Benchmark for Nd2Ti2O7 (P21)

### Volume
| source | value | notes |
|---|---|---|
| RPBE | 13.15 Å³/atom | calculated |
| PBE0 | 12.33 Å³/atom | calculated |
| revPBE | 13.03 Å³/atom | calculated |
| DFT-PBEsol | 12.21 Å³/atom | calculated |
| r²SCAN+D4 | 12.31 Å³/atom | calculated |
| BLYP | 13.21 Å³/atom | calculated |
| revPBE+D3 | 12.41 Å³/atom | calculated |
| DFT-r2SCAN | 12.4 Å³/atom | calculated |
| r²SCAN+rVV10 | 12.28 Å³/atom | calculated |
| r²SCAN0 | 12.2 Å³/atom | calculated |
| HSEsol | 12.02 Å³/atom | calculated |
| DFT-PBE | 12.71 Å³/atom | calculated |
| DFT (LDA) | 11.86 Å³/atom | calculated |
| DFT-HSE06 | 12.33 Å³/atom | calculated |
| experiment | 12.25 Å³/atom | diffraction |
| experiment | 12.26 Å³/atom | 293 K, diffraction |

### Static dielectric constant
| source | value | notes |
|---|---|---|
| r²SCAN+rVV10 | 35.4 | calculated |
| HSEsol | 33.2 | calculated |
| r²SCAN+D4 | 36.1 | calculated |
| revPBE+D3 | 38.7 | calculated |
| DFT-HSE06 | 35.8 | calculated |
| r²SCAN0 | 33.2 | calculated |
| PBE0 | 36 | calculated |
| PBE+D3 | 38.7 | calculated |
| DFT (LDA) | 34.7 | calculated |
| DFT-PBEsol | 37.4 | calculated |
| DFT-r2SCAN | 37.1 | calculated |
| DFT-PBE | 41.4 | calculated |
| RPBE | 43.9 | calculated |
| BLYP | 41.1 | calculated |
| experiment | 36.5 | (110) layered perovskite, at microwave frequency |
| experiment | 36 | ceramic, at 9.1 GHz |